Calculated properties

Be2SeTe (I-42d), (110) surface, 11.4 Å film; GLLB-SC; calculated electronic band gap: 3.40 eV
CsCu₂Cl₂I (P2₁/m), (100)-oriented surface, 21.2 Å film; GAM; calculated minimum direct band gap: 2.171 eV
CdHg2Se3 (Cc), Ga substituting for Hg (site 2 of 2), 1 in 12; DFT-PBEsol; calculated highest occupied to lowest unoccupied eigenvalue gap: 0.000 eV
Eu₂PI (R3̄m); DFT (r2SCAN); average volume per atom: 31.9 Å³/atom [lab value: volume 32.98 Å³/atom (diffraction)]
InGa₂N₂As (Imm2), (100)-oriented surface, 5.2 Å film; hybrid DFT (HSE06) (remark: doubtful); E_vac − E_CBM: 4.37 eV
Pt₁₂PdIn₃ (P4/mmm), neutral Pd antisite on the In site (PdIn) (site 2 of 2), 32-atom cell, from the pure elements; DFT-PBEsol; formation enthalpy: 1.29 eV
Fr₂BeSe₂ (Ibam), Be-site Cu (CuBe), 1 in 6; DFT (r2SCAN); total magnetization of the cell: 1 μB; highest spin moment of any atom: 0.350 μB
Sn₅STe₄ (R3̄m), (112̄0)-oriented surface, 8.8 Å film; hybrid DFT (HSE06) (remark: doubtful: it includes the strain energy of another functional's geometry); surface formation energy: 0.15 J m⁻²